When SiC (space group No. 25) is calculated with GFN1-xTB (tight binding), the lowest optical phonon at the zone centre (negative if imaginary) is -335.3 cm⁻¹.
When Ga2TeSe (space group No. 160) (+1% biaxial strain in the (0001) plane) is calculated with SevenNet-0+D3(BJ) (machine-learned potential), the lowest optical phonon at the zone centre (negative if imaginary) is 34.19 cm⁻¹.
When Ni2Pt2GeSi3 (space group No. 6) is calculated with PET-OMat-S (machine-learned potential), the lowest optical phonon at the zone centre (negative if imaginary) is 73.36 cm⁻¹.
When Al2AsP (space group No. 115) (on the lattice of Ga2AsP) is calculated with PET-OMat-S+D3(BJ) (machine-learned potential), the lowest optical phonon at the zone centre (negative if imaginary) is 111.0 cm⁻¹.
We ran LDA on In2SeS (space group No. 156) (at 4.5 GPa) and found that its lowest optical phonon at the zone centre (negative if imaginary) is 32.41 cm⁻¹.
We ran SevenNet-0 (machine-learned potential) on PbZrSrBaO6 (space group No. 25) and found that its lowest optical phonon at the zone centre (negative if imaginary) is -99.06 cm⁻¹.
When hexagonal-diamond Ge (space group No. 194) (+2.4% biaxial strain in the (0001) plane, other dimensions held) is calculated with PET-MAD-S 1.6 (machine-learned potential), the lowest optical phonon at the zone centre (negative if imaginary) is 61.51 cm⁻¹.
We ran PET-OMat-S (machine-learned potential) on intermetallic SrAu5 (space group No. 191) (+1.5% uniaxial strain along [0001], other dimensions held) and found that its lowest optical phonon at the zone centre (negative if imaginary) is 39.93 cm⁻¹.
When cubic BaTiO3 (space group Pm-3m) is calculated with PBEsol, the lowest optical phonon at the zone centre (negative if imaginary) is -197.9 cm⁻¹ and the mean electronic relative permittivity is 6.768. As measured, BaTiO3 (P4mm) has an electronic permittivity of 5.76 (square of refractive index).
We ran PET-OMat-S (machine-learned potential) on Pb4S3Se (space group No. 65) (+3% biaxial strain in the (001) plane, other dimensions held) and found that its lowest optical phonon at the zone centre (negative if imaginary) is -71.62 cm⁻¹.
When intermetallic LiPdGa2 (space group No. 225) (+1.6% biaxial strain in the (001) plane) is calculated with r2SCAN, the lowest optical phonon at the zone centre (negative if imaginary) is 138.9 cm⁻¹.
When CuZnF4 (copper zinc fluoride) (space group No. 65) is calculated with SevenNet-0 (machine-learned potential), the lowest optical phonon at the zone centre (negative if imaginary) is -52.92 cm⁻¹.
When TaSi7C8 (space group No. 156) is calculated with PET-OMat-S (machine-learned potential), the lowest optical phonon at the zone centre (negative if imaginary) is 55.36 cm⁻¹.
When MoSi3C4 (space group P3m1) is calculated with PET-OMat-S (machine-learned potential), the lowest optical phonon at the zone centre (negative if imaginary) is 100.7 cm⁻¹.
We ran PET-OMAD-S+D3(BJ) (machine-learned potential) on SnZrS4 (space group P-3m1) and found that its lowest optical phonon at the zone centre (negative if imaginary) is 38.88 cm⁻¹.
We ran WC on Sn2SSe (space group No. 123) (+1.6% uniaxial strain along [100]) and found that its lowest optical phonon at the zone centre (negative if imaginary) is -57.22 cm⁻¹.
We ran SevenNet-l3i5 (machine-learned potential) on Na4H3F (space group P4/mmm) (+1.5% shear strain between [110] and [001]) and found that its lowest optical phonon at the zone centre (negative if imaginary) is 92.70 cm⁻¹.
When TiSiC2 (space group No. 186) is calculated with SevenNet-l3i5+D3(BJ) (machine-learned potential), the lowest optical phonon at the zone centre (negative if imaginary) is 71.01 cm⁻¹.
When tiemannite (HgSe) (+1.2% biaxial strain in the (111) plane) is calculated with r2SCAN, the lowest optical phonon at the zone centre (negative if imaginary) is 110.9 cm⁻¹.
When 2H-Si (+2.4% biaxial strain in the (0001) plane) is calculated with SevenNet-0 (machine-learned potential), the lowest optical phonon at the zone centre (negative if imaginary) is 137.5 cm⁻¹.
We ran MACE-MPA-0 (machine-learned potential) on intermetallic TaRuCoAl (space group No. 99) (at 4 GPa) and found that its lowest optical phonon at the zone centre (negative if imaginary) is 137.7 cm⁻¹.
We ran PET-MAD-S 1.6 (machine-learned potential) on La2F3Br3 (space group No. 174) and found that its lowest optical phonon at the zone centre (negative if imaginary) is 65.62 cm⁻¹.
When ZrTi2O6 (zirconium titanium oxide) (space group No. 5) is calculated with PBEsol, the lowest optical phonon at the zone centre (negative if imaginary) is 49.54 cm⁻¹, the mean electronic relative permittivity is 3.352 and the long-wavelength refractive index (mean over directions) is 1.831.
When TaMoCuAl5 (space group P4/mmm) is calculated with EAM (force field), the lowest optical phonon at the zone centre (negative if imaginary) is 74.08 cm⁻¹.
We ran PBE+D3(BJ) on tetragonal BiOBr (space group P4/nmm) (+2.4% biaxial strain in the (001) plane) and found that its lowest optical phonon at the zone centre (negative if imaginary) is 46.45 cm⁻¹, its mean electronic relative permittivity is 7.061, its long-wavelength refractive index (mean over directions) is 2.657 and its birefringence (extraordinary less ordinary index) is -0.356. Experimentally, BiOBr (layered BiOBr, P4/nmm) has a refractive index of 2.2 (nanostructure, at 1550 nm, in the basal plane, spectral ellipsometry).
We ran GFN1-xTB (tight binding) on hcp Rh and found that its lowest optical phonon at the zone centre (negative if imaginary) is 93.09 cm⁻¹.
When Hg6CdSe3Te4 (space group No. 160) is calculated with Stillinger-Weber (force field), the lowest optical phonon at the zone centre (negative if imaginary) is 17.51 cm⁻¹.
We ran GFN1-xTB (tight binding) on InGa2As3 (indium gallium arsenide) (space group No. 156) (+0.8% biaxial strain in the (10-10) plane) and found that its lowest optical phonon at the zone centre (negative if imaginary) is 27.57 cm⁻¹.
When RbN2 (space group I4/mmm) (+0.75% biaxial strain in the (100) plane) is calculated with PBEsol, the lowest optical phonon at the zone centre (negative if imaginary) is 165.4 cm⁻¹.
When intermetallic LiCdAuSn (space group No. 216) is calculated with PBEsol, the lowest optical phonon at the zone centre (negative if imaginary) is 89.36 cm⁻¹.
When Ga3YN4 (gallium yttrium nitride) (space group No. 156) is calculated with PBEsol, the lowest optical phonon at the zone centre (negative if imaginary) is 53.11 cm⁻¹.
We ran PET-MAD-S 1.6 (machine-learned potential) on YScAlN3 (yttrium scandium aluminum nitride) (space group No. 156) and found that its lowest optical phonon at the zone centre (negative if imaginary) is 151.3 cm⁻¹.